Computed values

With r2SCAN, we obtain for LaGdY2Bi2 (space group C2/m) a volume of 30.6 Å³/atom.
With PBEsol, we obtain for YScCu4 (space group C2/m) a near-Fermi-level density of states (DOS, window half-width ≈ 0.2 eV) of 0.408 states/eV per atom, a G_VRH of 31.51 GPa, an E_VRH of 85.03 GPa, a Poisson's ratio νH in the Hill approximation of 0.349, a longitudinal acoustic velocity (polycrystalline average) of 4.480 km/s and an aggregate shear-wave velocity VS of 2.155 km/s.
Calculations on Ti3Ir (space group Fm-3m) with r2SCAN (remark: doubtful: the cells may be in different spin or electronic states, so their differences needn't come from the stated change) yield a volume of 15.4 Å³/atom. In experiments on Ti3Ir (Pm-3n), the volume is 15.64 Å³/atom (diffraction).
Calculations on Zr3N4 (space group C2/m) with LDA yield a computed band gap of 0.84 eV. Experiment gives Zr3N4 (phase not stated) a band gap of 2.2 eV (approximate value).